DFT results

Q: What does CHGNet 0.3.0 (machine-learned potential) give for Li2I3 (R-3c) (under 2 GPa pressure)?
A: The volume per atom is 29 Å³ per atom.

As measured, ScN (Fm-3m) has a volume of 11.39 Å³/atom (diffraction).
Task: estimate the LDA result for rock salt ScN.
Answer: volume per atom 11 Å³ per atom

Task: estimate the LDA result for Ni2AuSn (P4/mmm) (+1.2% biaxial strain in the (001) plane).
Answer: volume per atom 14 Å³ per atom

Task: estimate the PET-OMat-S (machine-learned potential) result for FeNi3GaAl3 (P4mm).
Answer: volume per atom 12 Å³ per atom

Task: estimate the LDA result for HgZn5S6 (Pm).
Answer: volume per atom 20 Å³ per atom

Task: estimate the PET-OMat-S (machine-learned potential) result for ZrTi3N4 (R-3m).
Answer: volume per atom 10 Å³ per atom

Experimentally, MgO (Fm-3m) has a volume of 9.35 Å³/atom (300 K, diffraction).
Task: estimate the PET-MAD-S 1.6 (machine-learned potential) result for MgO.
Answer: volume per atom 9 Å³ per atom

Q: What does PET-OMAD-S (machine-learned potential) give for Ta2Nb2V3N7 (C2/m) (+1.2% biaxial strain in the (001) plane)?
A: The volume per atom is 10 Å³ per atom.

Task: estimate the PBEsol result for RbCuTiN2 (P-4m2) (-3% uniaxial deformation along [100]).
Answer: volume per atom 16 Å³ per atom

Measurements on unstrained HfN (Fm-3m) find a volume of 11.53 Å³/atom (diffraction).
Q: What does PBE give for HfN (P63/mmc) (-0.8% uniaxial deformation along [0001])?
A: The volume per atom is 12 Å³ per atom.

Task: estimate the PBEsol result for Sb2FeAlO6 (C2/m).
Answer: volume per atom 11 Å³ per atom

Task: estimate the r2SCAN+D3(BJ)-ATM result for TiSi3O8 (I-42d) (ordered, space group I212121).
Answer: volume per atom 18 Å³ per atom

Q: What does WC give for GaBN2 (P3m1)?
A: The volume per atom is 9 Å³ per atom.

Task: estimate the PET-OMat-S (machine-learned potential) result for LaYCo6Sn4 (P6/mmm).
Answer: volume per atom 18 Å³ per atom

Q: What does PBE give for Ti3VO8 (Immm) (-1% uniaxial deformation along [010])?
A: The volume per atom is 10 Å³ per atom.

As measured, SnS (Fm-3m) has a volume of 24.39 Å³/atom (diffraction).
Task: estimate the PBEsol result for rock-salt SnS (Fm-3m).
Answer: volume per atom 24 Å³ per atom